YMgAlSe4 in Imma, Be on Al's site
functional: r²SCAN+rVV10 with HSE06 band edges
300 K emission peak width (FWHM) for capture of a CBM electron by the 0 charge state: 0.38 eV

CuZn2GaS4 in I-42m, Mg on Ga's site
functional: r²SCAN with HSE06 band edges
acceptor ionization energy (-/0): 0.11 eV
(-/0) acceptor level below the conduction band: 2.52 eV

LiCrSi2O6 in P21/c, #14, (100) surface plane, a half-occupied layer of O termination above O, Si, Si, O, 2 O and LiCr and, on the other side, a half-occupied layer of O termination above LiCr, O, 2 O, Si, Si, 2 O, O, LiCr, 2 O and O
functional: r²SCAN+U
average surface formation energy: 1.32 J m⁻²
filled surface-state position with respect to the VB maximum: 1.59 eV
depth of empty surface states below the conduction band minimum: 0.13 eV
azimuthally averaged mean surface stress (tensile > 0): 1.8 N/m

Ba4O3 in R-3m, #166, (0001) surface plane, Ba termination above O
functional: r²SCAN+rVV10
outward shift δz of outer Ba atoms with respect to mid-slab: 0.00 Å

HfS2 in R-3m, #166, substitutional P on the S site (PS), site 6c at 0 0 0.38
functional: r²SCAN+rVV10 with HSE06 band edges
300 K emission peak width (FWHM) for capture of a CBM electron by the 0 charge state: 0.40 eV

Nb3Te4 in P63/m, #176
functional: r²SCAN+rVV10
cell volume per atom: 26.0 A^3/atom
measured: volume 25.69 Å³/atom (diffraction)

BaNd2Mn2O7 in I4/mmm
functional: r²SCAN+U
NN Mn–O separation: 1.96 Å
NN Nd–O separation: 2.30 Å
NN Ba–O separation: 2.76 Å

C10H8CoN6O4S2 in P-1
functional: r²SCAN+rVV10
enthalpy of formation: -0.01 eV per atom

La2Rh2CuGe3 in Amm2, #38, (001) surface plane, La termination above Ge and Cu
functional: DFT-r2SCAN
workfunction: 2.36 eV

zincblende GaAs, In–S defect pair (InGa–SAs)
functional: DFT-r2SCAN
binding energy ((In(Ga)-S(As))^{•} from In(Ga)^{×} + S(As)^{•}, positive means attraction): 0.15 eV

EuRh2As2 in I4/mmm, #139
functional: DFT-r2SCAN
NN Rh–As separation: 2.45 Å
NN Eu–As separation: 3.24 Å

TlTiSbO4 in P21/m, #11
functional: r²SCAN+rVV10
cell volume per atom: 17.5 A^3/atom

beta-B2O3 in Cmc21, (110) surface, ending in BO over O, from the bulk band edges
functional: DFT-r2SCAN
electron affinity (EA): -1.04 eV

alpha-SrCN2, small hole polaron
functional: DFT-r2SCAN
polaron stabilization energy: 0.43 eV
height of the level above the top of the valence band: 1.26 eV
lattice distortion energy: 0.83 eV
activation energy for hopping: 0.11 eV

HfV2O7 in Pa-3, #205, substitutional Al on the Hf site (Al(Hf))
functional: r²SCAN with HSE06 band edges
remark: further charges may be stable
300 K emission peak width (FWHM) for capture of a CBM electron by the 0 charge state: 0.64 eV

Ir2S3 in Pbcn, #60, H interstitial (H(i)), in the growth that favours it most
functional: r²SCAN with HSE06 band edges
remark: further charges may be stable
formation energy at the VBM for charge state +1: 1.36 eV
formation energy at the VBM for charge state 0: 2.91 eV